hcp Ni / GGA-PBE / lattice parameter a: 2.485 Å / c lattice constant: 4.080 Å / crystallographic density D<sub>x</sub>: 8.932 g/cc / average distance from each atom to its closest neighbor: 2.485 Å / shortest interatomic contact: 2.485 Å [lab value: a = 2.49 Å (α, hcp); Ni (fcc, Fm-3m): density 8.85 g/cm³]
wurtzite InN (P63mc) / PET-MAD-S 1.6+D3(BJ) (machine-learned potential) / atomic volume: 15.4 A^3/atom [lab value: volume 15.39 Å³/atom (diffraction)]
AlGa3N4 (P3m1) / HSE06@PBE / computed bandgap energy: 3.65 eV [lab value: Al0.25Ga0.75N (alloy, amorphous): optical gap 4.1 eV (film, from transmission cutoff near 300 nm, UV-visible transmission)]
L12 Ni<sub>3</sub>Mn (Pm-3m, #221), (111) facet, t<sub>film</sub> = 8.1 Å / GGA-PBEsol / surface energy: 2.44 J m⁻²
Ti<sub>2</sub>CSn MAX phase, neutral point defect V<sub>Sn</sub>, supercell size: 32 atoms / GGA-PBE / mean outward relaxation of the nearest neighbours around the defect: -0.001 Å / largest displacement magnitude among host-lattice atoms: 0.041 Å
AlGaInAs<sub>3</sub> (Imm2, #44), (100) facet, t<sub>film</sub> = 6.2 Å / PET-OMAD-S (machine-learned potential) / surface energy: 0.66 J m⁻²
TiPt8 (I4/mmm), (001) surface, 5.9 Å film / GGA-PBE (remark: doubtful) / DOS within ~0.2 eV of E<sub>F</sub>: 0.974 states/eV per atom
RuB<sub>2</sub>, (100)-oriented slab, thickness of about 7 Å, with substitution of the outermost Ru by Ir / GGA-PBEsol / computed bandgap energy: 0.00 eV
NbHfN<sub>2</sub> (P4/mmm, #123) / SevenNet-l3i5 (machine-learned potential) (remark: doubtful: the cell and its end members may not have kept one structure) / HfN–NbN mixing energy (Fm-3m endmembers as reference): -31.40 meV/atom
rhombohedral Bi2Se3 (R-3m), sheet, 3 layers / HSE03 / computed bandgap energy: 0.68 eV [lab value: Bi2Se3 (tetradymite-type layered, R-3m): optical gap 0.58 eV (few layers, film, 4 layers, optical absorption)]
Rh<sub>3</sub>Te<sub>2</sub> (Cmcm, #63) / GGA-PBEsol / DOS within ~0.2 eV of E<sub>F</sub>: 0.641 states/eV per atom
Ni<sub>2</sub>YB<sub>2</sub>C (I4/mmm, #139) / MS2 / DOS within ~0.4 eV of E<sub>F</sub>: 0.413 states/eV per atom
Al<sub>3</sub>BAs<sub>4</sub> (R3m, #160) / HSE / computed direct band gap: 1.150 eV
cinnabar CdTe (P3121) / PBE+D3 (remark: doubtful: it includes the strain energy of another functional's geometry) / ΔH<sub>f</sub>: -0.32 eV/atom [lab value: CdTe (zincblende, F-43m): formation enthalpy -22.1 kcal/mol]
Na<sub>2</sub>HCl (R-3m, #166), point defect Te<sub>Cl</sub>, biaxially strained by -0.8% in the (0001) plane ({111} in cubic notation), substituted fraction 1/7 / GGA-PBEsol / lattice parameter a: 3.692 Å / c lattice constant: 18.95 Å / avg. dopant–NN distance (6 neighbors): 2.977 Å / ΔV/V (per-atom volumes): 2.995 %
C40 NbSi<sub>2</sub> (P6<sub>2</sub>22, #180) / GGA-PBEsol (remark: doubtful: it includes the strain energy of another functional's geometry) / ΔH<sub>f</sub>: -0.66 eV/atom [lab value: formation enthalpy -32.1 kcal/mol, or -0.464 eV/atom (298 K)]
V<sub>3</sub>S<sub>4</sub> (P6<sub>3</sub>/m, #176), (0001) facet, t<sub>film</sub> = 8.0 Å / GGA-PBEsol / surface energy: 1.13 J m⁻²
PbO (P4/nmm), sheet, 1 layer / r2SCAN+rVV10 / ionization energy: 4.97 eV
Ta<sub>2</sub>LiNaO<sub>6</sub> (R3, #146) / HSE06@PBE / computed bandgap energy: 5.21 eV
VTa<sub>2</sub>CN<sub>2</sub> (Amm2, #38), (010) facet, t<sub>film</sub> = 8.9 Å / DFT-LDA / surface energy: 3.92 J m⁻²
Zn<sub>2</sub>BeS<sub>3</sub> (P3m1, #156), point defect In<sub>Zn</sub> (site 2 of 2), In doping level: 25% / r2SCAN+D4 (remark: doubtful: the moment doesn't fit the electron count, so bands are partly filled on this k-mesh) / total spin magnetic moment of the cell: 0.812 μ_B / largest local magnetic moment (spin contribution): 0.190 μ_B
Nb<sub>2</sub>Zr<sub>4</sub>C<sub>3</sub>N<sub>3</sub> (P-3m1, #164), point defect P<sub>C</sub> (next to 6 Zr), P doping level: 11.1% / GGA-PBEsol / lattice parameter a: 3.240 Å / c lattice constant: 15.83 Å / avg. dopant–NN distance (6 neighbors): 2.464 Å / ΔV/V (per-atom volumes): 2.307 %
FeAl (Pm-3m), (110) surface, 6.0 Å film / DFT-LDA (remark: doubtful: it includes the strain energy of another functional's geometry) / surface energy: 2.62 J m⁻²
orthorhombic MgSiN<sub>2</sub> / r2SCANh / computed widest DOS gap near the Fermi level E<sub>F</sub>: 5.348 eV / computed occupied-unoccupied gap: 5.348 eV [lab value: band gap 5.6 eV (X-ray emission and absorption)]